- Sc2Al4WO12 in R-3, temperature: 300: r2SCAN phonon thermal conductivity κph in the direction where it is highest, from the Boltzmann equation with r2SCAN at 300 K 10.97 W/(m K), r2SCAN-BTE orientationally averaged lattice thermal conductivity at 300 K in the isotopically pure limit 10.70 W/(m K), relative weight of four-phonon processes in the scattering of heat-conducting phonons at 300 K (r2SCAN Boltzmann transport) 2.2 %, thermal-conductivity-weighted median phonon mean free path at 300 K from r2SCAN BTE calculations 74.5 nm, κph,a (300 K, r2SCAN BTE) 10.52 W/(m K), lattice contribution to the thermal conductivity along b at 300 K (Boltzmann transport, r2SCAN meta-GGA) 10.52 W/(m K)
- TlSe-type thallium indium diselenide, temperature: 300: r2SCAN+rVV10 phonon thermal conductivity κph in the direction where it is highest, from the Boltzmann equation with r2SCAN at 300 K 1.49 W/(m K), r2SCAN-BTE orientationally averaged lattice thermal conductivity at 300 K in the isotopically pure limit 0.75 W/(m K), relative weight of four-phonon processes in the scattering of heat-conducting phonons at 300 K (r2SCAN Boltzmann transport) 32.0 %, thermal-conductivity-weighted median phonon mean free path at 300 K from r2SCAN BTE calculations 4.2 nm, κph,a (300 K, r2SCAN BTE) 0.38 W/(m K), lattice contribution to the thermal conductivity along b at 300 K (Boltzmann transport, r2SCAN meta-GGA) 0.38 W/(m K)
- Ru2TiSi in Fm-3m: r2SCAN phonon thermal conductivity κph in the direction where it is highest, from the Boltzmann equation with r2SCAN at 300 K 33.27 W/(m K)
- SnGe2O6 in P42/mnm, temperature: 300: r2SCAN phonon thermal conductivity κph in the direction where it is highest, from the Boltzmann equation with r2SCAN at 300 K 27.86 W/(m K), r2SCAN-BTE orientationally averaged lattice thermal conductivity at 300 K in the isotopically pure limit 25.52 W/(m K), relative weight of four-phonon processes in the scattering of heat-conducting phonons at 300 K (r2SCAN Boltzmann transport) 2.5 %, thermal-conductivity-weighted median phonon mean free path at 300 K from r2SCAN BTE calculations 63.6 nm, κph,a (300 K, r2SCAN BTE) 22.70 W/(m K), lattice contribution to the thermal conductivity along b at 300 K (Boltzmann transport, r2SCAN meta-GGA) 22.70 W/(m K)
- HgAsP in Pna21, temperature: 300: r2SCAN phonon thermal conductivity κph in the direction where it is highest, from the Boltzmann equation with r2SCAN at 300 K 1.33 W/(m K), r2SCAN-BTE orientationally averaged lattice thermal conductivity at 300 K in the isotopically pure limit 1.05 W/(m K), relative weight of four-phonon processes in the scattering of heat-conducting phonons at 300 K (r2SCAN Boltzmann transport) 23.1 %, thermal-conductivity-weighted median phonon mean free path at 300 K from r2SCAN BTE calculations 58.4 nm, κph,a (300 K, r2SCAN BTE) 1.05 W/(m K), lattice contribution to the thermal conductivity along b at 300 K (Boltzmann transport, r2SCAN meta-GGA) 0.75 W/(m K)
- Al2GeTe in I-42d, temperature: 300: r2SCAN+rVV10 phonon thermal conductivity κph in the direction where it is highest, from the Boltzmann equation with r2SCAN at 300 K 23.45 W/(m K), r2SCAN-BTE orientationally averaged lattice thermal conductivity at 300 K in the isotopically pure limit 24.03 W/(m K), relative weight of four-phonon processes in the scattering of heat-conducting phonons at 300 K (r2SCAN Boltzmann transport) 9.4 %, thermal-conductivity-weighted median phonon mean free path at 300 K from r2SCAN BTE calculations 358.3 nm, κph,a (300 K, r2SCAN BTE) 23.45 W/(m K), lattice contribution to the thermal conductivity along b at 300 K (Boltzmann transport, r2SCAN meta-GGA) 23.45 W/(m K)
- Be7SiN6 in Pmm2, temperature: 300: r2SCAN phonon thermal conductivity κph in the direction where it is highest, from the Boltzmann equation with r2SCAN at 300 K 56.82 W/(m K), r2SCAN-BTE orientationally averaged lattice thermal conductivity at 300 K in the isotopically pure limit 41.26 W/(m K), relative weight of four-phonon processes in the scattering of heat-conducting phonons at 300 K (r2SCAN Boltzmann transport) 4.0 %, thermal-conductivity-weighted median phonon mean free path at 300 K from r2SCAN BTE calculations 47.7 nm, κph,a (300 K, r2SCAN BTE) 56.82 W/(m K), lattice contribution to the thermal conductivity along b at 300 K (Boltzmann transport, r2SCAN meta-GGA) 30.39 W/(m K)
- BeGa2GeN4 in I-4, temperature: 300: r2SCAN phonon thermal conductivity κph in the direction where it is highest, from the Boltzmann equation with r2SCAN at 300 K 76.96 W/(m K), r2SCAN-BTE orientationally averaged lattice thermal conductivity at 300 K in the isotopically pure limit 85.78 W/(m K), relative weight of four-phonon processes in the scattering of heat-conducting phonons at 300 K (r2SCAN Boltzmann transport) 1.9 %, thermal-conductivity-weighted median phonon mean free path at 300 K from r2SCAN BTE calculations 219.0 nm, κph,a (300 K, r2SCAN BTE) 76.96 W/(m K), lattice contribution to the thermal conductivity along b at 300 K (Boltzmann transport, r2SCAN meta-GGA) 76.96 W/(m K)
- CsGaP2 in P2_1, temperature: 300: r2SCAN phonon thermal conductivity κph in the direction where it is highest, from the Boltzmann equation with r2SCAN at 300 K 2.24 W/(m K), r2SCAN-BTE orientationally averaged lattice thermal conductivity at 300 K in the isotopically pure limit 1.75 W/(m K), relative weight of four-phonon processes in the scattering of heat-conducting phonons at 300 K (r2SCAN Boltzmann transport) 7.8 %, thermal-conductivity-weighted median phonon mean free path at 300 K from r2SCAN BTE calculations 15.5 nm, κph,a (300 K, r2SCAN BTE) 2.24 W/(m K), lattice contribution to the thermal conductivity along b at 300 K (Boltzmann transport, r2SCAN meta-GGA) 2.19 W/(m K)
- Li2BeSiS4 in I-4, temperature: 300: r2SCAN phonon thermal conductivity κph in the direction where it is highest, from the Boltzmann equation with r2SCAN at 300 K 17.37 W/(m K), r2SCAN-BTE orientationally averaged lattice thermal conductivity at 300 K in the isotopically pure limit 16.05 W/(m K), relative weight of four-phonon processes in the scattering of heat-conducting phonons at 300 K (r2SCAN Boltzmann transport) 7.9 %, thermal-conductivity-weighted median phonon mean free path at 300 K from r2SCAN BTE calculations 82.9 nm, κph,a (300 K, r2SCAN BTE) 15.01 W/(m K), lattice contribution to the thermal conductivity along b at 300 K (Boltzmann transport, r2SCAN meta-GGA) 15.01 W/(m K)
- Cu2ZnGeTe4 in Pc, temperature: 300: r2SCAN phonon thermal conductivity κph in the direction where it is highest, from the Boltzmann equation with r2SCAN at 300 K 7.90 W/(m K), r2SCAN-BTE orientationally averaged lattice thermal conductivity at 300 K in the isotopically pure limit 7.86 W/(m K), relative weight of four-phonon processes in the scattering of heat-conducting phonons at 300 K (r2SCAN Boltzmann transport) 15.4 %, thermal-conductivity-weighted median phonon mean free path at 300 K from r2SCAN BTE calculations 146.5 nm, κph,a (300 K, r2SCAN BTE) 7.79 W/(m K), lattice contribution to the thermal conductivity along b at 300 K (Boltzmann transport, r2SCAN meta-GGA) 7.42 W/(m K); vs experiment: Cu2ZnGeTe4 (I-4): thermal conductivity 3.8 W/(m K) (295 K, less the electrons' part, lattice part)
- Ga3Mo2S7 in P-6, temperature: 300: r2SCAN+rVV10 phonon thermal conductivity κph in the direction where it is highest, from the Boltzmann equation with r2SCAN at 300 K 48.60 W/(m K), r2SCAN-BTE orientationally averaged lattice thermal conductivity at 300 K in the isotopically pure limit 36.12 W/(m K), relative weight of four-phonon processes in the scattering of heat-conducting phonons at 300 K (r2SCAN Boltzmann transport) 6.0 %, thermal-conductivity-weighted median phonon mean free path at 300 K from r2SCAN BTE calculations 135.0 nm, κph,a (300 K, r2SCAN BTE) 48.60 W/(m K), lattice contribution to the thermal conductivity along b at 300 K (Boltzmann transport, r2SCAN meta-GGA) 48.60 W/(m K)
- Be3Sn2P4Se in P1: r2SCAN phonon thermal conductivity κph in the direction where it is highest, from the Boltzmann equation with r2SCAN at 300 K 24.71 W/(m K)
- ordered Ga0.75Al1.25O3 in R3, temperature: 300: r2SCAN phonon thermal conductivity κph in the direction where it is highest, from the Boltzmann equation with r2SCAN at 300 K 15.62 W/(m K), r2SCAN-BTE orientationally averaged lattice thermal conductivity at 300 K in the isotopically pure limit 13.74 W/(m K), relative weight of four-phonon processes in the scattering of heat-conducting phonons at 300 K (r2SCAN Boltzmann transport) 2.8 %, thermal-conductivity-weighted median phonon mean free path at 300 K from r2SCAN BTE calculations 91.4 nm, κph,a (300 K, r2SCAN BTE) 12.68 W/(m K), lattice contribution to the thermal conductivity along b at 300 K (Boltzmann transport, r2SCAN meta-GGA) 12.68 W/(m K)
- LiGaGeSi4As2 in R3m, temperature: 300: r2SCAN+rVV10 phonon thermal conductivity κph in the direction where it is highest, from the Boltzmann equation with r2SCAN at 300 K 31.23 W/(m K), r2SCAN-BTE orientationally averaged lattice thermal conductivity at 300 K in the isotopically pure limit 23.69 W/(m K), relative weight of four-phonon processes in the scattering of heat-conducting phonons at 300 K (r2SCAN Boltzmann transport) 11.6 %, thermal-conductivity-weighted median phonon mean free path at 300 K from r2SCAN BTE calculations 104.9 nm, κph,a (300 K, r2SCAN BTE) 31.23 W/(m K), lattice contribution to the thermal conductivity along b at 300 K (Boltzmann transport, r2SCAN meta-GGA) 31.23 W/(m K)
- Sr2Ge (distrontium germanide) in Fm-3m, temperature: 300: r2SCAN phonon thermal conductivity κph in the direction where it is highest, from the Boltzmann equation with r2SCAN at 300 K 3.62 W/(m K), r2SCAN-BTE orientationally averaged lattice thermal conductivity at 300 K in the isotopically pure limit 3.65 W/(m K), relative weight of four-phonon processes in the scattering of heat-conducting phonons at 300 K (r2SCAN Boltzmann transport) 7.1 %, thermal-conductivity-weighted median phonon mean free path at 300 K from r2SCAN BTE calculations 23.9 nm, κph,a (300 K, r2SCAN BTE) 3.62 W/(m K), lattice contribution to the thermal conductivity along b at 300 K (Boltzmann transport, r2SCAN meta-GGA) 3.62 W/(m K)
- HfTiO4 in P-1: r2SCAN phonon thermal conductivity κph in the direction where it is highest, from the Boltzmann equation with r2SCAN at 300 K 6.23 W/(m K)
- Cs2Ni2W3O12 in P2_13, temperature: 300: r2SCAN (remark: without scattering by spins) phonon thermal conductivity κph in the direction where it is highest, from the Boltzmann equation with r2SCAN at 300 K 0.86 W/(m K), r2SCAN-BTE orientationally averaged lattice thermal conductivity at 300 K in the isotopically pure limit 0.86 W/(m K), κph,a (300 K, r2SCAN BTE) 0.86 W/(m K), lattice contribution to the thermal conductivity along b at 300 K (Boltzmann transport, r2SCAN meta-GGA) 0.86 W/(m K), lattice thermal conductivity along the c axis at 300 K (BTE, r2SCAN) 0.86 W/(m K)
- MgSb2 in I4_122, temperature: 300: r2SCAN+rVV10 phonon thermal conductivity κph in the direction where it is highest, from the Boltzmann equation with r2SCAN at 300 K 4.24 W/(m K), r2SCAN-BTE orientationally averaged lattice thermal conductivity at 300 K in the isotopically pure limit 3.51 W/(m K), relative weight of four-phonon processes in the scattering of heat-conducting phonons at 300 K (r2SCAN Boltzmann transport) 11.3 %, thermal-conductivity-weighted median phonon mean free path at 300 K from r2SCAN BTE calculations 52.7 nm, κph,a (300 K, r2SCAN BTE) 3.09 W/(m K), lattice contribution to the thermal conductivity along b at 300 K (Boltzmann transport, r2SCAN meta-GGA) 3.09 W/(m K)
- Tl2GaTi(AsO4)3 in P2_13, temperature: 300: r2SCAN phonon thermal conductivity κph in the direction where it is highest, from the Boltzmann equation with r2SCAN at 300 K 0.99 W/(m K), r2SCAN-BTE orientationally averaged lattice thermal conductivity at 300 K in the isotopically pure limit 0.99 W/(m K), relative weight of four-phonon processes in the scattering of heat-conducting phonons at 300 K (r2SCAN Boltzmann transport) 15.2 %, thermal-conductivity-weighted median phonon mean free path at 300 K from r2SCAN BTE calculations 0.9 nm, κph,a (300 K, r2SCAN BTE) 0.99 W/(m K), lattice contribution to the thermal conductivity along b at 300 K (Boltzmann transport, r2SCAN meta-GGA) 0.99 W/(m K)
- SrLaAlO4 in I4mm: r2SCAN phonon thermal conductivity κph in the direction where it is highest, from the Boltzmann equation with r2SCAN at 300 K 10.06 W/(m K)
- Zn2GaO2N in Cmc2_1: r2SCAN phonon thermal conductivity κph in the direction where it is highest, from the Boltzmann equation with r2SCAN at 300 K 40.19 W/(m K)
- Mg2HgTe3 in P3_1, temperature: 300: r2SCAN phonon thermal conductivity κph in the direction where it is highest, from the Boltzmann equation with r2SCAN at 300 K 1.26 W/(m K), r2SCAN-BTE orientationally averaged lattice thermal conductivity at 300 K in the isotopically pure limit 1.26 W/(m K), relative weight of four-phonon processes in the scattering of heat-conducting phonons at 300 K (r2SCAN Boltzmann transport) 22.0 %, thermal-conductivity-weighted median phonon mean free path at 300 K from r2SCAN BTE calculations 101.7 nm, κph,a (300 K, r2SCAN BTE) 1.26 W/(m K), lattice contribution to the thermal conductivity along b at 300 K (Boltzmann transport, r2SCAN meta-GGA) 1.26 W/(m K)
- K2InGaSn4 in P2_12_12_1: r2SCAN+rVV10 phonon thermal conductivity κph in the direction where it is highest, from the Boltzmann equation with r2SCAN at 300 K 1.19 W/(m K)